BaCaTi2O6 [Pmm2]
functional: PBEsol
volume per atom: 12 Å^3/atom

orthorhombic PtCo₄Ni₃ [Pmm2], biaxially strained by -1% in the (010) plane
functional: PBEsol
volume per atom: 11 Å^3/atom

tetragonal Fe₄Pd₃Ni [I4/mmm]
functional: PBEsol
volume per atom: 13 Å^3/atom

tetragonal CuCo₂GaTe₄ [I4̄2m]
functional: PBEsol
remark: not the ground state; doubtful
electronic DOS in a window of about ±0.2 eV centered on the Fermi energy: 0.854 states/eV per atom

rhombohedral WTi₂Si₂C₅ [R3m]
functional: HSE06
remark: doubtful: it includes the strain energy of another functional's geometry
heat of formation: 0.0 eV per atom

CaIn2SiO6 [Cc], -2.4% biaxial strain in the (001) plane
functional: r2SCAN
volume per atom: 13 Å^3/atom

triclinic C₁₀H₈N₂O₂Te [P1̄]
functional: mBEEF
electron effective mass: 4.09 m_0

cubic AgFeIr₂ [Fm3̄m]
functional: PET-OMat-S (machine-learned potential)
remark: doubtful: the cell is unstable against strain in DFT
elastic tensor component C11: 179.0 GPa
elastic tensor component C12: 187.4 GPa
elastic tensor component C44: 108.7 GPa

hexagonal V₄Al₂₃ [P6₃/mmc]
functional: SevenNet-0 (machine-learned potential)
lowest zone-center optical phonon frequency (negative if imaginary): 27.31 1/cm

monoclinic Ba₂SrO₃ [C2/m], C2/m configuration
functional: SevenNet-0 (machine-learned potential)
heat of formation: -2.6 eV per atom

Cs2MgCdAg2S4 [C222]
functional: mBJ
electron effective mass: 0.52 m_0

orthorhombic Cu₂InBSe₄ [Ama2]
functional: PBEsol
remark: doubtful: it relaxed to a cell whose proportions differ from the given one's by over 8%
reflectance at 589 nm: 32.00 %
index of refraction n for 589 nm light: 3.384
imaginary refractive index (589 nm): 0.830
index of refraction n for 193 nm light: 2.001
imaginary refractive index (193 nm): 2.096

trigonal NaCuCdS₂ [P3m1], at a pressure of 6 GPa
functional: LDA (VWN)
computed E_gap: 0.3 eV

rhombohedral SrRhBr₆ [R3̄m]
functional: SevenNet-0 (machine-learned potential)
heat of formation: -1.1 eV per atom

trigonal PbSnZnSe₃ [P3m1]
functional: r2SCAN
remark: doubtful: it relaxed to a cell whose proportions differ from the given one's by over 8%
hole eff. mass (directional harmonic avg.): 0.357 m_0

cubic NO₂ [Im3̄]
functional: HSE06+D3(BJ)
computed E_gap: 4.6 eV

rock-salt YN, under +1.12% shear between [001] and [110]
functional: PBEsol
remark: doubtful: the gap is so narrow that the bands may be crossed or inverted
computed Eg^dir: 0.426 eV
experiment: unstrained YN (Fm-3m): smallest direct gap = 1.45 eV (powder, optical absorption edge)

monoclinic Na₅NpO₆ [C2/m]
functional: PBEsol
computed E_gap: 1.3 eV

rhombohedral CrOsCo₄Al₂ [R3̄m]
functional: LDA
electronic DOS in a window of about ±0.2 eV centered on the Fermi energy: 0.898 states/eV per atom
spin polarisation near the Fermi level: 39.33 %
largest local spin magnetic moment μ_spin: 1.937 μB

rhombohedral PtP [R3̄m]
functional: HSE06
computed E_gap: 0.0 eV

rhombohedral PbCd₆S₇ [R3m]
functional: HSE06
heat of formation: -0.7 eV per atom

Ga2Mg5Bi [I4/mmm], -0.8% biaxial strain in the (001) plane
functional: HSE06
electronic DOS in a window of about ±0.2 eV centered on the Fermi energy: 0.395 states/eV per atom

NiCo6Al [P4/mmm]
functional: r²SCAN+rVV10
heat of formation: -0.1 eV per atom

AgAlS2 [P3m1]
functional: HSE06
elastic tensor component C33: 183.2 GPa
elastic tensor component C44: 22.09 GPa
Poisson's ratio (Voigt–Reuss–Hill average): 0.317
vL (polycrystal): 5.332 km/s
vt (polycrystal): 2.762 km/s
Debye temperature (elastic): 348.8 K